Calculated properties

r2SCAN meta-GGA run on hexagonal ZrNbGaC (zirconium niobium gallium carbide) (space group P6̄m2, hexagonal), ordered P6̄m2 structure with 0% unlike-atom pairs finished: cell volume per atom = 15.7 Å^3/atom
HSE06 hybrid DFT run on monoclinic K₂CeAg₂S₄ (potassium cerium silver sulfide) (space group C2/m, monoclinic), uniaxial strain ε = -4.5% along [001] (remark: doubtful: the pseudopotential, basis or grid may have caused an error) finished: calculated energy band gap = 1.36 eV
r2SCAN meta-GGA run on tetragonal intermetallic Co₃Cu₅ (space group P4mm, tetragonal) finished: cell volume per atom = 11.3 Å^3/atom
M06-SX run on trigonal Ga₂AlN₂P (space group P3m1, trigonal), pressure: 20 GPa finished: N(E) within ~0.2 eV of EF = 0.054 states/eV per atom
DD-RSH-CAM run on MgTa2O6 (space group P42/mnm), -3% uniaxial strain along [110] finished: calculated energy band gap = 5.53 eV [measured: unstrained MgTa2O6 (P42/mnm): band gap 4.28 eV (absorption edge in optical transmission)]
r2SCAN+D3(BJ) run on triclinic C₁₈H₁₂N₄ (space group P1̄, triclinic), pressure: 0.5 GPa finished: me* = 1.16 mₑ
r2SCAN+rVV10 run on orthorhombic Ti₂P (titanium phosphide) (space group Pnma, orthorhombic) finished: calculated energy band gap = 0.00 eV
MS-B86bl run on TiAl3-type Pd₃In, -1% biaxial strain parallel to (001) finished: N(E) within ~0.2 eV of EF = 0.506 states/eV per atom, average Fermi velocity = 5.344 10⁵ m/s, total energy per atom referenced to zero strain = 1.292 meV atom⁻¹, mean in-plane normal stress in the tension-positive convention = -1.197 GPa
DFT (PBEsol) run on cubic intermetallic UPb (space group Pm3̄m, cubic) finished: N(E) within ~0.2 eV of EF = 2.522 states/eV per atom, average Fermi velocity = 1.450 10⁵ m/s, spin polarization near the Fermi level = 71.96 %, largest on-site spin moment = 2.632 Bohr magnetons
HISS run on monoclinic intermetallic NiPd₂CuSn₄ (space group C2/m, monoclinic), uniaxial strain ε = +2.4% along [001] finished: calculated energy band gap = 0.00 eV
r2SCAN meta-GGA run on monoclinic intermetallic Hf₅Fe (space group C2/m, monoclinic), uniaxial strain ε = +1% along [001] finished: distance from Fe to its farthest first-shell neighbor = 2.551 Å
r2SCAN meta-GGA run on orthorhombic ordered Ba₀.₅Ca₀.₅Pb₂ (space group Pnma, orthorhombic), +3% biaxial strain parallel to (010) finished: lattice parameter a = 9.804 Å, unit cell dimension b = 7.092 Å, unit-cell parameter c = 12.15 Å, density ρ = 7.911 g/cm3, average nearest-neighbor distance = 3.259 Å, minimum first-shell coordination distance d_min of Ca = 3.225 Å
WC run on orthorhombic Rb₂TaNbO₆ (rubidium tantalum niobium oxide) (space group Imm2, orthorhombic), [010], [100] shear strain component = +2.25% finished: me* = 0.55 mₑ
DFT (PBEsol) run on hexagonal Ti₂S (titanium sulfide) (space group P6₃/mmc, hexagonal), using the Ti₂Se cell parameters finished: N(E) within ~0.2 eV of EF = 0.821 states/eV per atom, isotropic shear modulus μ (Hill approximation) = 65.76 GPa, E_Hill = 159.5 GPa, single-crystal elastic constant C11 = 159.2 GPa, single-crystal elastic constant C12 = 45.97 GPa, single-crystal elastic constant C13 = 53.56 GPa
LAK run on hexagonal intermetallic ScPdSn (space group P6̄2m, hexagonal), +2% [0001] uniaxial strain, lateral dimensions fixed finished: N(E) within ~0.2 eV of EF = 0.316 states/eV per atom
r2SCAN+rVV10 run on monoclinic Zr₄CoNiGe₂Si₂ (space group Cm, monoclinic) finished: N(E) within ~0.2 eV of EF = 0.536 states/eV per atom
vdW-DF3-opt2 run on cubic As₄GeS₈ (space group F4̄3m, cubic) (remark: without LO-TO splitting) finished: highest Γ-point phonon frequency = 352 cm-1
r2SCAN meta-GGA run on ScIrCoGe (space group F-43m), at 15 GPa finished: lattice parameter a = 5.989 Å, density ρ = 11.40 g/cm3, average nearest-neighbor distance = 2.593 Å, minimum first-shell coordination distance d_min of Ge = 2.593 Å, distance from Ge to its farthest first-shell neighbor = 2.593 Å, relative volume change = -6.990 %
r2SCAN meta-GGA run on SrPbMgH6 (space group P3m1), on the lattice of BaSrMgH6 finished: incompressibility = 23 GPa
rev-vdW-DF2 run on rhombohedral CaSe (calcium selenide) (space group R3̄m, rhombohedral) finished: orientationally averaged effective hole mass (harmonic average) = 1.002 mₑ
MS0 run on Hf3NbN (space group Pm-3m) finished: cell volume per atom = 17.2 Å^3/atom
HSE06 hybrid DFT run on rhombohedral CdLa₂MnO₆ (cadmium lanthanum manganese oxide) (space group R3̄, rhombohedral) finished: net spin moment = 0.30 μB/atom
SevenNet-0 (machine-learned potential) run on triclinic Na₂Mo₂O₇ (sodium molybdenum oxide) (space group P1̄, triclinic) finished: isotropic shear modulus μ (Hill approximation) = 11.73 GPa, E_Hill = 32.11 GPa, Poisson's ratio (Voigt–Reuss–Hill average) = 0.369, isotropic aggregate VP = 4.014 km s⁻¹, transverse sound velocity vt of the polycrystalline aggregate = 1.831 km s⁻¹, Debye temperature from elastic constants = 248.6 K
DFT (PBEsol) run on tetragonal Ru₇GeSi₆ (space group P4/mmm, tetragonal) finished: N(E) within ~0.4 eV of EF = 0.173 states/eV per atom